compound	space group	case	functional	remark	result	measured
ordered Sn0.5Ge0.5	C2/m	(010) plane strained biaxially by -2.4%	DFT-PBEsol	doubtful	mean Fermi velocity ⟨vF⟩ 9.115 10⁵ m/s	-
CsScO2	R-3m	-	DFT-HSE06	-	calculated direct gap Eg,dir 4.129 eV	-
Cd3Zn3Se5Te	P3m1	-0.8% biaxial strain in the (0001) plane	DFT-r2SCAN	-	calculated bandgap energy 0.90 eV	-
MgCu2O3	Pmmn	-	PET-OMAD-S (machine-learned potential)	-	mean atomic volume 9.9 Å^3/atom	volume 9.94 Å³/atom (diffraction)
NiAl2	Fm-3m	cell parameters taken from NiSi2	DFT-PBEsol	-	near-Fermi-level density of states (DOS, window half-width ≈ 0.2 eV) 0.393 states/eV per atom; mean Fermi velocity ⟨vF⟩ 9.450 10⁵ m/s; maximum spin magnetic moment on a single atom 0.000 μB	-
KTaO2	R3m	-	DFT-PBEsol	-	ΔHf -2.17 eV per atom	-
UH2O4	Cmce	-	r2SCAN+D3(BJ)	-	low-frequency dielectric constant 9.4	-
C6H12N3OP	R3m	under 8 GPa pressure	rVV10	-	mh* (harmonic average over directions) 1.956 mₑ	-
La2CuAu3Sn4	P-4m2	-	DFT-r2SCAN	-	calculated bandgap energy 0.00 eV	-
rhombohedral Al4C3	-	+2.25% shear, axes [0001] and [11-20]	DFT-r2SCAN	doubtful	average electron effective mass 0.36 mₑ	-
antifluorite Mg2Sn	Fm-3m	-	PET-OMat-S (machine-learned potential)	-	polycrystalline P-wave velocity 4.203 km/s; transverse sound velocity vt of the polycrystalline aggregate 2.289 km/s; elastic-constant Debye temperature TD 255.8 K	Debye temperature 340 K (from elastic constants, from measured elastic constants)
Lu4CSe3	Cmmm	-	DFT-r2SCAN	-	near-Fermi-level density of states (DOS, window half-width ≈ 0.2 eV) 0.269 states/eV per atom	-
CrInO4	P-3m1	-	vdW-DF	doubtful: it includes the strain energy of another functional's geometry	ΔHf -1.79 eV per atom	-
LiCa5Cd5Sn	Imm2	-	MACE-MPA-0 (machine-learned potential)	without LO-TO splitting	highest phonon wavenumber at q = 0 (without LO–TO splitting) 211 1/cm	-
CoRu5Sn6	C2/m	+1.2% biaxial strain in the (001) plane	PBEsol+DMFT	-	largest persistent d-electron local moment in the paramagnet 0.980 μB; max. d-shell μ_inst 1.572 μB; effective mass enhancement 1.853	-
Co2AgNi5	P2	+1.5% biaxial (001) strain at constant perpendicular cell length	WC	-	near-Fermi-level density of states (DOS, window half-width ≈ 0.2 eV) 1.298 states/eV per atom; spin polarization near the Fermi level -74.25 %; maximum spin magnetic moment on a single atom 1.796 μB	-
Hf3ScBi2As2	P3m1	-	DFT-PBEsol	-	calculated bandgap energy 0.00 eV	-
CsRb4CuSb2	R-3m	+2.25% shear, axes [0001] and [1-100]	GLLB-SC	-	calculated direct gap Eg,dir 2.726 eV	-
C8H7BrO2	P-1	+2% biaxial strain in the (001) plane, other dimensions held	HSE06+D3(BJ)	-	average electron effective mass 6.83 mₑ	-
NbSnPtTe6	R3	(0001) plane strained biaxially by -1%	DFT-HSE06	-	near-Fermi-level density of states (DOS, window half-width ≈ 0.2 eV) 0.401 states/eV per atom	-
Ba3Sn2O7	Cmmm	-0.8% biaxial strain in the (100) plane	mBEEF	-	calculated direct gap Eg,dir 2.706 eV	-
Hf4FeCuP2	Pm	uniaxial strain ∥ [001]: +1%	DFT-PBEsol	-	mean atomic volume 16.0 Å^3/atom	-
MnCoNi14	Amm2	-	r2SCAN+rVV10	-	near-Fermi-level density of states (DOS, window half-width ≈ 0.4 eV) 1.046 states/eV per atom; spin polarization near the Fermi level -72.27 %; maximum spin magnetic moment on a single atom 3.544 μB	-
VPd5	Cmmm	-	PET-OMat-S (machine-learned potential)	-	wavenumber of the lowest-lying optical phonon at the Brillouin zone centre (negative if imaginary) 113.3 1/cm	-